Calculated properties

At the r²SCAN level, NiPd₃ (I4/mmm) shows a V/N of 14.1 Å^3/atom.
At the r²SCAN level, K₂Pt(CN)₄Cl₂ (P2₁/c) shows an electron mass parallel to the b-axis of 1.7 m_e, an effective electron mass at 3° to the c direction of 3.6 m_e and an electron effective mass at 3° from the normal to the bc plane of 6.9 m_e.
According to r²SCAN+rVV10, C8H6N6O5 (P-1) has an energy separation ΔE to the next valence band of 0.01 eV.
At the r²SCAN level, ZrRu₂Zn (P4/mmm) shows a zirconium 4d occupation number per atom of 3.0, a barycentre of the filled part of the Zr 4d band referenced to the Fermi energy of -2.78 eV, a ruthenium 4d occupation number per atom of 7.5, a barycentre of the filled part of the Ru 4d band referenced to the Fermi energy of -2.09 eV, a zinc 3d occupation number per atom of 9.9 and a barycentre of the filled part of the Zn 3d band referenced to the Fermi energy of -6.82 eV.
At the r²SCAN level, Zr₄RhAl (I422) shows a compression modulus of 121 GPa.
According to r²SCAN, SrAg2ZnF8 (P-1) has a silver 4d occupation number per atom of 9.3, a centre of gravity of the occupied Ag 4d states with respect to the top of the valence band of -2.37 eV, a zinc 3d occupation number per atom of 9.9, a centre of gravity of the occupied Zn 3d states with respect to the top of the valence band of -3.73 eV, a fluorine 2p occupation number per atom of 5.7 and a centre of gravity of the occupied F 2p states with respect to the top of the valence band of -3.07 eV.
According to r²SCAN+U+rVV10, Rb₂TiBr₅ (Pmmm) has a formation energy from the elements of -1.72 eV/atom.
At the r²SCAN level, bowieite (rhodium(III) sulfide) shows a compression modulus of 161 GPa.
At the r²SCAN level, TlCuZrSe3 (Cmcm) shows a density of states effective mass for electrons of 1.2 m_e, an effective DOS N_c (T = 300 K) of 3.3e+19 cm⁻³, a spacing of the two lowest CBs of 0.00 eV, an effective mass of holes of 0.51 m_e, a valence band DOS mass of 1.2 m_e and a valence band effective density of states N_v at 300 K of 3.2e+19 cm⁻³.
At the r²SCAN+rVV10 level, Cs3K3PbI8 (R-3m) shows a K quadrupolar coupling constant C_Q (absolute value) of 0.814 MHz, a highest K NQR frequency of 0.416 MHz, an electric field gradient V_zz at Pb of 1.08 ×10²¹ V/m² and a Pb quadrupolar asymmetry parameter η_Q of 0.00.
According to r²SCAN + spin-orbit coupling, Fr2SiF6 (Fm-3m) has a spin splitting ΔE_VB of 0.00 meV, a k-linear spin-splitting coefficient of the valence band of 0.00 eV Å, a conduction-band spin splitting Δ_c of 0.00 meV and a coefficient α of the linear-in-k spin splitting in the conduction band of 0.00 eV Å.
According to HSE06, germanium monosulfide (GeS) (P3m1) has a calculated minimum direct band gap of 2.48 eV and a calculated SOC-corrected band gap of 1.12 eV. When GeS (Pnma) is measured, the smallest direct gap is 1.6 eV (single crystal, room-temperature absorption). When GeS (phase not stated) is measured, the band gap is 1.65 eV (direct).